Calculated properties

When La2TiBiO6 (P4/mmm) is calculated with DFT-PBE, the density is 6.944 g cm⁻³, the average nearest-neighbor distance ⟨dNN⟩ is 2.200 angstrom, the lattice parameter a is 5.918 angstrom, the c is 4.306 angstrom and the avg. NN distance at the Bi site (6 neighbors) is 2.224 angstrom.
When Ti2NbTa2C5 (C2/m) (+2.25% biaxial strain in the (100) plane) is calculated with SevenNet-0 (machine-learned potential), the mean atomic volume is 11 Å³ per atom.
We ran DFT-PBE on Nb3Mo3Al2 (R32) and found that its near-Fermi-level density of states (DOS, window half-width ≈ 0.2 eV) is 0.943 states/eV per atom.
We ran MACE-MPA-0 (machine-learned potential) on CrFe2Co2Ni7 (P-4m2) and found that its B0 is 204 GPa.
We ran PET-MAD-S 1.6 (machine-learned potential) on Ga6N2As3Sb (P3m1) and found that its formation energy from the elements is -0.1 eV atom⁻¹.
When TiNb3O8 (Immm) (at p = 16 GPa) is calculated with DFT-PBE, the near-Fermi-level density of states (DOS, window half-width ≈ 0.4 eV) is 0.398 states/eV per atom.
When NaLiCu2S2 (Immm) is calculated with DFT-PBEsol, the calculated Eg^dir is 1.590 eV.
When Mn2GaAl2Ge (P4mm) (-0.8% (001) biaxial strain) is calculated with DFT-PBE, the near-Fermi-level density of states (DOS, window half-width ≈ 0.2 eV) is 0.289 states/eV per atom, the spin polarization near EF is -4.64 %, the highest spin moment of any atom is 2.005 μB, the E_strain is 1.465 meV atom⁻¹ and the mean in-plane stress (negative in compression) is -1.967 GPa.
We ran HSE06@PBE on Ge4S2SeTe (Pm) (biaxially strained by +2% in the (001) plane, cell otherwise fixed) and found that its calculated Eg is 0.7 eV.
We ran rev-vdW-DF2 on MoReS2Te2 (P3m1) and found that its mean atomic volume is 21 Å³ per atom.
When TiVCl6 (P-31m) is calculated with vdW-DF-cx, the magnetic moment is 0.2 μ_B/atom.
When KSrZrNbO6 (F-43m) is calculated with DFT-PBEsol, the lowest q = 0 optical phonon frequency ν_opt (minus sign if imaginary) is -117.4 cm^-1.
When hexagonal La2O3 (P-3m1) (+1.6% biaxial strain in the (0001) plane, other dimensions held) is calculated with HSE06@PBE, the calculated Eg is 5.6 eV. As measured, unstrained La2O3 (P-3m1) has a band gap of 6.0 eV.
When MoPBr (P-6m2) is calculated with DFT (LDA), the near-Fermi-level density of states (DOS, window half-width ≈ 0.2 eV) is 0.844 states/eV per atom.
We ran PET-OMat-S (machine-learned potential) on ZnTiCO (R3m) (+1% (10-10) biaxial strain) and found that its mean atomic volume is 13 Å³ per atom.
When AlAs is calculated with DFT-PBE, the static dielectric constant is 12. Experiment gives it a static permittivity of 10 (zincblende).
When cubic Laves phase LaAl2 (Fd-3m) is calculated with CHGNet 0.3.0 (machine-learned potential), the polycrystalline P-wave velocity is 4.066 km/s, the shear sound speed (polycrystalline) is 1.577 km/s and the Debye temperature (elastic) is 188.6 K. Experiment gives it a Debye temperature of 331 K (calorimetric).
When Ag2TaNbO6 (R-3) is calculated with SevenNet-l3i5 (machine-learned potential), the lowest q = 0 optical phonon frequency ν_opt (minus sign if imaginary) is -126.5 cm^-1.
When NiAs2O6 (P-31m) is calculated with RPBE, the formation energy from the elements is -0.8 eV atom⁻¹.
We ran GFN1-xTB (tight binding) on ordered W0.25Mo0.75S2 (Imm2) (+1.6% (010) biaxial strain) (remark: doubtful: it relaxed to a cell whose proportions differ from the given one's by over 8%) and found that its calculated Eg^dir is 1.076 eV.
When Zr3AlC2 MAX phase (P63/mmc) is calculated with MACE-MPA-0 (machine-learned potential), the formation energy from the elements is -0.8 eV atom⁻¹.
When Zr2GeSiO8 (Pmmm) is calculated with DFT-PBE, the formation energy from the elements is -2.6 eV atom⁻¹.
When La2VAlO6 (P4/mmm) is calculated with PET-OMat-S (machine-learned potential), the mean atomic volume is 12 Å³ per atom.
We ran PET-MAD-S 1.6 (machine-learned potential) on PbZrO3 (P4mm) (-1% biaxial strain in the (001) plane) and found that its mean atomic volume is 14 Å³ per atom. In the lab, unstrained PbZrO3 (Pbam) shows a volume of 14.25 Å³/atom (300 K, diffraction).